Simulation summary

When ordered SiSbTe0.5S2.5 (P1, #1) is calculated with HSEsol, the median energy of the optical transitions is 3.848 eV.
When Ti3Se2S3Te (P1, #1) is calculated with vdW-DF-cx, the density of states within about 0.4 eV of the Fermi level is 0.360 states/eV per atom.
We ran r2SCAN on chalcopyrite In0.5Ga0.5Sb and found that its lattice constant a is 6.362 Å and its lattice constant c is 12.59 Å.
When the Ti-Ru-Ni-Al compound TiRu2Ni3Al4 (P4mm, #99) is calculated with HSE12s, the calculated band gap is 0.0 eV.
When undoped LiNb3O8 (P21/c) is measured, the band gap is 3.89 eV (powder, optical absorption edge). We ran HSE06 on substitutional Zn on the Li site (Zn_Li) in lithium triniobate (LiNb3O8) (P2_1/m, #11) (1 in every 4 substituted) and found that its calculated widest gap near the Fermi level is 3.920 eV and its calculated gap between filled and empty levels is 0.000 eV.
When the titanium rhodium nitride Ti2RhN (R-3m, #166) is calculated with HISS, the density of states within about 0.2 eV of the Fermi level is 0.521 states/eV per atom and the mean Fermi velocity is 4.333 10⁵ m/s.
We ran optB88-vdW on a neutral vacant Ga site (Va_Ga) in scandium gallium oxide Sc3GaO (P6_3/mmc, #194) (relative to the pure elements, supercell of 30 atoms) (remark: doubtful: it includes the strain energy of another functional's geometry) and found that its formation energy is 4.0 eV.
We ran PBEsol on the (111) surface of yttrium aluminum nitride Y6Al2N (Fm-3m, #225) (21.9 Å thick) and found that its surface energy is 1.2 J/m2.
When SnSSe(110) surface (F-43m, #216) (9.4 Å thick) is calculated with LDA (remark: doubtful: it includes the strain energy of another functional's geometry), the surface energy is 0.5 J/m2.
When S substituting for N in Ti4InGeN2 (P-6m2) (1 in 8) is calculated with PBEsol, the substitution energy is 2.3 eV.
When the (110) surface of titanium manganese rhodium germanide TiMnRhGe (F-43m, #216) (10.5 Å thick) is calculated with BEEF-vdW (remark: doubtful: it includes the strain energy of another functional's geometry), the surface energy is 1.9 J/m2.
We ran r2SCAN+rVV10 on Bi2Se2Te(010) surface (Immm, #71) (8.7 Å thick) and found that its surface energy is 0.3 J/m2.
When Ga8Al2N4As3P3 (Pm, #6) is calculated with r2SCAN, the density of states within about 0.4 eV of the Fermi level is 0.070 states/eV per atom and the energy of mixing from Ga4AlN2P3 and Ga4AlN2As3 in the R3m structure is 4.148 meV/atom.
When substitutional Sr on the Ti site (Sr_Ti) in half-Heusler TiPtGe (1 in every 8 substituted) is calculated with r2SCAN, the lattice constant a is 6.033 Å, the mean distance from the doped site to its 4 nearest neighbours is 2.790 Å and the change in volume per atom is 4.410 %.
We ran r2SCAN on the (100) surface of Ir-Ni compound Ir8Ni3 (C2/m, #12) (8.1 Å thick) and found that its work function is 5.2 eV.
We ran r2SCAN on substitutional Cl on the O site (Cl_O) in calcium lanthanum oxide CaLa2O4 (Fd-3m, #227) (1 in every 16 substituted) and found that its calculated widest gap near the Fermi level is 3.446 eV and its calculated gap between filled and empty levels is 0.551 eV.
When a neutral Ru-on-Sc antisite defect (Ru_Sc) (site 3 of 3) in Sc-Ti-Ru compound Sc5TiRu6 (Cmmm, #65) (36-atom supercell) is calculated with r2SCAN, the mean outward shift of the defect site's first shell of neighbours is -0.086 Å and the largest shift of a host atom is 0.098 Å.
We ran r2SCAN on ordered SnCd0.5Hg0.5S2 (P2/m, #10) (remark: doubtful: the cell and its end members may not have kept one structure) and found that its energy of mixing from SnHgS2 and SnCdS2 in the P-3m1 structure is 124.2 meV/atom.
Experimentally, CdSe (F-43m) has a band gap of 1.7 eV (zincblende, 300 K). When zincblende cadmium(II) selenide (F-43m, #216) is calculated with HSE03, the calculated widest gap near the Fermi level is 1.299 eV and the calculated gap between filled and empty levels is 1.299 eV.
When the yttrium platinum arsenide YPt5As (P4/mmm, #123) is calculated with PBEsol, the density of states within about 0.4 eV of the Fermi level is 0.255 states/eV per atom.
We ran SCAN+rVV10 on substitutional Ta on the Al site (Ta_Al) (13-fold site) in iron aluminum silicide Fe3Al2Si3 (P-1, #2) (1 in every 8 substituted) (remark: doubtful: it includes the strain energy of another functional's geometry) and found that its substitution energy is 1.4 eV.
We ran LDA on a 2D slab of hafnium tin selenide HfSn2Se6 (R-3, #148) (1 monolayer) and found that its electron affinity is 6.0 eV.
When undoped BaZr0.5Sn0.5O3 (alloy, Pm-3m) is measured, the band gap is 4.2 eV (UV-vis diffuse reflectance at room temperature). We ran DD-r2SCANH on substitutional H on the O site (H_O) in barium zirconium tin oxide Ba2ZrSnO6 (I4/mmm, #139) (1 in every 18 substituted) (remark: doubtful: a hybrid seldom loses a moment, so this one has probably kept a false state from its start) and found that its calculated widest gap near the Fermi level is 4.287 eV, its calculated gap between filled and empty levels is 0.000 eV, its net spin moment of the cell is 0.000 μB and its largest spin moment on one atom is 0.000 μB.
When the (010) surface of lithium ozonide (LiO3) (Imm2, #44) (5.0 Å thick) is calculated with TASK (remark: doubtful), the work function is 6.3 eV.